crystal, space group, system, method, cell volume per atom [Å³ per atom], observed
In5AlN4P2, P3m1, -, r2SCAN meta-GGA, 17.7, -
GePb8C3, "P3m1, no. 156", -0.5% isotropic strain within the (0001) plane, rev-vdW-DF2, 26.3, -
ZrMoSi2C4, "P3m1, no. 156", "P3m1 ordering, 10% unlike pairs", PET-MAD-S 1.6 (machine-learned potential), 12.4, -
ScGeSbSe4, "R3m, no. 160", +1.6% isotropic strain within the (0001) plane, r²SCAN+rVV10, 25.5, -
tetragonal SrMoO4, -, -, HSE06 hybrid DFT, 14.8, volume 14.55 Å³/atom (diffraction)
NiMn2TiO6, "R3, no. 146", -, HSE06 hybrid DFT, 10.1, -
Cu2HgSnTe4, "I-42m, no. 121", under uniaxial strain of +2.4% in the [001] direction, PET-OMat-S (machine-learned potential), 31.3, -
Au3Pd4, I4/mmm, -, PET-OMat-S (machine-learned potential), 16.5, -
GaAl4P4As, "R3m, no. 160", -, DFT-LDA, 20.4, -
Y2Sc2BiTe3, Cmmm, -, HSE06 hybrid DFT, 27.7, -
Fe4Pt3Ni, "Pmmm, no. 47", -, MACE-MPA-0 (machine-learned potential), 13.5, -
CH7N7O4, Pc, -, DFT-LDA, 8.3, "volume 9.59 Å³/atom (293 K, diffraction)"
TaPdTe4, "Cm, no. 8", +1% isotropic strain within the (100) plane, r²SCAN+rVV10, 26.9, -
Hf3TiSe8, "R-3m, no. 166", -, DFT-LDA, 23.2, -
Cd2TeSO8, P-4m2, -, HSE06 hybrid DFT, 27.2, -
VNi6Si, "P4/mmm, no. 123", -, DFT (PBEsol), 10.6, -
Ca2Ag2CuNi7, Pm, -, r2SCAN meta-GGA, 13.9, -
Cd5MgSTe5, "Pmm2, no. 25", -, PET-OMat-S (machine-learned potential), 34.2, -
Sc3Hf2TaCo6, "Cmmm, no. 65", -, HSE06 hybrid DFT, 16.1, -
VSn2, "I4/mcm, no. 140", -, DFT (PBEsol), 19.6, VSn2 (Fddd): volume 20.24 Å³/atom (diffraction)
W6IrRh, "Pm-3, no. 200", -, HSE06 hybrid DFT, 15.4, -
Ba2Pt2Pd2P3, I-4m2, -, HSE06 hybrid DFT, 20.1, -
Cs2SnBr4I2, "I4/mmm, no. 139", -, BEEF-vdW, 44.0, -
Mn2PdAu3, "Cmmm, no. 65", -, DFT (PBEsol), 15.5, -